Calculated properties

Crystal	Space group	Case	Functional	Remark	Result	experiment
monoclinic NaOH	P2₁/m	(010) facet, t_film = 10.1 Å	LDA	doubtful: it includes the strain energy of another functional's geometry	surface energy per unit area 0.48 J m⁻²	-
MgO	-	film, in (101̄0) orientation,, thickness ~14 Å, Cu replacing the outermost Mg atoms	PBEsol	-	net magnetization 0.10 μB/atom	-
orthorhombic ReMo₃Te₈	Pmm2	-	SCAN	-	N(E) within ~0.4 eV of EF 0.210 states/eV per atom	-
orthorhombic MoWTe₄	Pmn2₁	-	LDA	doubtful: it includes the strain energy of another functional's geometry	heat of formation -0.19 eV atom⁻¹	-
rhombohedral SnSb₂Te₄	R3̄m	nanosheet, 1 monolayer	rVV10	-	VBM depth below vacuum 5.13 eV	-
Cd3ZnSe2Te2	P3m1	(11-20) surface, 4.4 Å film	PET-OMat-S+D3(BJ) (machine-learned potential)	-	surface energy per unit area 0.29 J m⁻²	-
SrSbSe3	R-3	sheet, 2 layers	rev-vdW-DF2	-	electron affinity 4.77 eV	-
monoclinic GeSn₃Si₂N₈	Pm	-	PBEsol	-	me* 0.24 m_e	-
CsCl-type PdAl	-	Pd_Al⁰, 32-site supercell, μ_Al at the Al-rich limit	SevenNet-0 (machine-learned potential)	-	formation enthalpy 2.22 eV	-
MgCu5S6	Cm	Al substituting for Cu (site 1 of 5), 20% Al	PBE	-	cell length a 14.12 Å; length of lattice vector b 3.746 Å; lattice parameter c 9.002 Å; average distance from the dopant site to its 4 nearest neighbors 2.301 Å; relative change in volume per atom 2.558 %	-
GeSb2SeTe3	R3m	sheet, 1 layer	rev-vdW-DF2	-	calculated minimum direct energy gap 0.524 eV	-
orthorhombic Nb₂TaCN₂	Imm2	-	PET-MAD-S 1.6 (machine-learned potential)	without LO-TO splitting	highest Γ-point phonon frequency 664 1/cm	-
Cu2Al3	P-3m1	Sn substituting for Al (11-fold site), 16.7% Sn	PBE	-	cell length a 4.175 Å; lattice parameter c 5.365 Å; average distance from the dopant site to its 11 nearest neighbors 2.949 Å; relative change in volume per atom 7.521 %	-
Hf₄S₃TeSe₄	-	nanosheet	PBEsol	-	VBM depth below vacuum 5.18 eV	-
SrNi2Ge2	I4/mmm	(101) surface, 7.7 Å film	PBEsol	-	average nearest-neighbor distance 2.420 Å; z_max − z_min of the slab's atomic positions 6.550 Å; shortest interatomic contact 2.259 Å	-
C	R-3m	sheet, 5 layers	LDA	doubtful	electron work function 4.52 eV	C (graphene): work function 4.5 eV (monolayer, pristine, undoped)
Mo2SSe2Te	P3m1	Bi substituting for Te, under +1.6% of biaxial strain in the (0001) plane, 1 in 4	PBE+D3(BJ)	-	cell length a 3.349 Å; lattice parameter c 12.76 Å; average distance from the dopant site to its 3 nearest neighbors 2.874 Å; relative change in volume per atom 0.335 %	-
wurtzite GaP	-	(112̄0) facet, t_film = 11.6 Å	PBE	-	calculated E_gap 1.51 eV	GaP (wurtzite, P63mc): band gap 2.13 eV (nanostructure, 4 K)
VO₂	-	film, in (100) orientation,, thickness ~11 Å, S replacing the outermost O atoms	PBEsol	-	average nearest-neighbor distance 1.895 Å; thickness excluding van der Waals radii 12.11 Å; dNN between a substituted site and the rest of the film 2.246 Å	-
hexagonal MoWN₂	P6₃/mmc	S_N, 1 in every 16 substituted	AM05	-	N(E) within ~0.4 eV of EF 0.443 states/eV per atom	-
triclinic AlMnO₃	P1̄	Zn_Mn, 1 in every 6 substituted	HSE06	doubtful	calculated largest Eg near the Fermi energy 1.954 eV	-
trigonal CdMgAsCl	P3m1	(112̄0) facet, t_film = 8.8 Å	HSE06	doubtful: the cells may differ in a second way, such as a distortion that only some of them made, so their differences needn't come from the stated change	calculated minimum direct energy gap 1.214 eV	-
rhombohedral TiZrN₂	R3̄m	(112̄0) facet, t_film = 4.7 Å	PBE	-	average nearest-neighbor distance 2.120 Å; z_max − z_min of the slab's atomic positions 3.163 Å; shortest interatomic contact 2.024 Å	-
B2 ZnTi	-	(110) facet, t_film = 6.6 Å	WC	doubtful: it includes the strain energy of another functional's geometry	surface energy per unit area 2.06 J m⁻²	-